Computed values

| formula | space group | system | functional | remark | volume [A^3/atom] | expt. |
|---|---|---|---|---|---|---|
| InGa3Al3Sb7 | R3m | - | HSE03+SOC | - | 30.1 | - |
| Mg2HgCdTe4 | No. 156 | - | r²SCAN | - | 34.6 | - |
| CoPdNi2Si4 | No. 6 | +1.5% (001) biaxial strain | GGA-PBEsol | - | 12.6 | - |
| Hf2Ni3Si4 | No. 164 | - | PET-OMat-S (machine-learned potential) | - | 15.4 | - |
| K2PtF6 (potassium hexafluoroplatinate(IV)) | No. 164 | - | MACE-MPA-0 (machine-learned potential) | - | 16.4 | volume = 14.81 Å³/atom (diffraction) |
| C6H6N2O2Te | No. 2 | 2 GPa | r²SCAN+D3(BJ) | - | 10.1 | - |
| NaAg3HfS4 | No. 215 | - | PET-MAD-S 1.6 (machine-learned potential) | - | 25.6 | - |
| CuGe4 | No. 152 | - | r²SCAN+rVV10 | - | 17.7 | - |
| CSe2 (carbon diselenide) | No. 136 | 1.5 GPa | rev-vdW-DF2 | - | 25.6 | - |
| MgPt4PdSb | No. 123 | - | GGA-PBEsol | - | 16.6 | - |
| Ca2Rh | No. 225 | - | PET-OMat-S (machine-learned potential) | - | 27.8 | - |
| TiSiO4 | I-4m2 | - | AM05 | - | 10.1 | - |
| Sc4RuCu2Zn | No. 166 | - | HSEsol | - | 16.9 | - |
| Ti6NiAl | No. 200 | - | MEAM (force field) | - | 16.2 | - |
| Fe2CrCSn | P4/mmm | -2% biaxial strain in the (001) plane | GGA-PBEsol | - | 11.0 | - |
| Ca3YNP2 | Immm | -1.5% uniaxial strain along [001] | r²SCAN | - | 22.1 | - |
| WZnAl2 | No. 119 | - | BEEF-vdW | - | 14.9 | - |
| Fe3CoPd2Ni6 | P4mm | +1.5% biaxial strain in the (110) plane | GGA-PBEsol | - | 11.7 | - |
| pyrochlore-type lanthanum zirconate | - | 6 GPa | HSE | - | 13.8 | La2Zr2O7 (Fd-3m) at ambient pressure: volume = 14.35 Å³/atom (diffraction) |
| NbW | No. 123 | - | vdW-DF3-opt2 | - | 16.7 | - |
| Ti3Co5Al4 | No. 25 | +3% (010) biaxial strain | EAM (force field) | doubtful: it relaxed to a cell whose proportions differ from the given one's by over 8% | 15.0 | - |
| Mn3Sn2O2 | No. 166 | - | GGA-PBEsol | - | 14.4 | - |
| NaP3O8 | C2/m | - | GGA-PBEsol | - | 11.3 | - |
| Sc2MnCuGe4 | No. 38 | - | SevenNet-l3i5 (machine-learned potential) | - | 16.3 | - |